DFT (PBEsol) run on Sr2RuGaN in P4/mmm, #123 finished: lowest optical phonon frequency at Γ (imaginary shown as negative) = -26.87 cm^-1
PBEsol+D3(BJ)-ATM run on ordered Al0.75In0.25O in Amm2, #38 finished: CBM effective mass = 0.99 m_e
MACE-MPA-0 (machine-learned potential) run on Ca2AuGa3 in Cm, #8, uniaxial strain ∥ [001]: -0.8% finished: strain energy E_s = 0.264 meV atom⁻¹, longitudinal stress in uniaxial tension (+) or compression (−) = -0.491 GPa
DFT (PBEsol) run on Hg7S5SeTe in R3m, #160 finished: atomic volume = 21.6 Å^3/atom
DFT-LDA run on wolframite-type scandium orthoniobate in P2/c, #13, at the lattice parameters of InNbO4 finished: calculated band gap = 3.58 eV; vs expt.: ScNbO4 (P2/c): optical gap = 4.8 eV (from a fit with excitons, not a Tauc plot, at room temperature, by diffuse reflectance, on a powder)
PET-MAD-S 1.6 (machine-learned potential) run on YHfAs in P4/nmm, #129 finished: atomic volume = 22.0 Å^3/atom
DFT (PBEsol) run on ordered In0.6Al0.4Sb in I-4m2, #119 finished: enthalpy of formation = -0.08 eV per atom
PBEsol+SOC run on InMnVBr6 in P312, #149 finished: net magnetic moment μ = 0.78 μB per atom
DFT (PBEsol) run on BeZnS2 in Pmn21 (remark: without LO-TO splitting) finished: highest Γ-point phonon frequency = 590 cm^-1
HISS run on RuRhInSn in F-43m, #216 (remark: without LO-TO splitting) finished: highest Γ-point phonon frequency = 185 cm^-1
HSEsol run on rutile HfO2 in P42/mnm, +2% biaxial strain in the (001) plane, other dimensions held finished: calculated band gap = 5.34 eV; vs expt.: HfO2 (phase not stated): band gap = 6.0 eV (gate dielectric)
SevenNet-l3i5 (machine-learned potential) run on HfPtZn in Cmcm, #63 (remark: without LO-TO splitting) finished: highest Γ-point phonon frequency = 218 cm^-1
HSE12s run on Zr3RhNi2 in P4/mmm, #123 (remark: doubtful: this method may have relaxed the cell to another structure than the given one) finished: average DOS within approximately ±0.2 eV of the Fermi level = 0.720 states/eV per atom
HISS run on CdMnSn in P4/nmm, #129 (remark: not the ground state) finished: highest spin magnetic moment among all atomic sites = 4.462 μ_B
HSE06 hybrid DFT run on FrRbK2OCl2 in I4mm, #107 (remark: doubtful) finished: reciprocal of the direction-averaged inverse hole effective mass = 1.700 m_e
PBEsol+SOC run on Fr2MoOI5 in I4mm, #107 (remark: not the ground state) finished: highest spin magnetic moment among all atomic sites = 0.781 μ_B, maximum magnitude of the site-projected orbital moment = 0.101 μ_B
evGW@r2SCAN run on TeO3 (tellurium(VI) oxide) in R-3c, #167, uniaxial strain ∥ [0001]: -0.8% finished: calculated lowest direct band-gap energy E_dir = 4.123 eV
r2SCAN meta-GGA run on ordered Sc0.5Al0.5YN2 in R-3m, #166 finished: D_calc = 5.188 g/cc, mean nearest-neighbour distance = 2.271 angstrom, cell parameter a = 3.269 angstrom, lattice parameter c = 31.72 angstrom, avg. NN distance at the Y site (6 neighbors) = 2.376 angstrom
HSE06 hybrid DFT run on ordered Mg0.2Hg0.2Zn0.6S0.6Te0.4 in Cm, #8 finished: calculated band gap = 1.37 eV
r2SCAN+SOC run on Ti2RhN in R-3m finished: atomic volume = 12.3 Å^3/atom
RPA@r2SCAN run on In2BiPO8 in Immm, #71 finished: enthalpy of formation = -1.46 eV per atom
PET-MAD-S 1.6 (machine-learned potential) run on Ag2ZnGeSeTe3 in Cm, #8 finished: lowest optical phonon frequency at Γ (imaginary shown as negative) = 40.91 cm^-1
BLYP run on Ta3PtB4 in Pmmm, #47 finished: average DOS within approximately ±0.2 eV of the Fermi level = 0.404 states/eV per atom
rVV10 run on ordered HfS2Br0.5Cl1.5 in P1, #1 finished: bulk modulus K = 27 GPa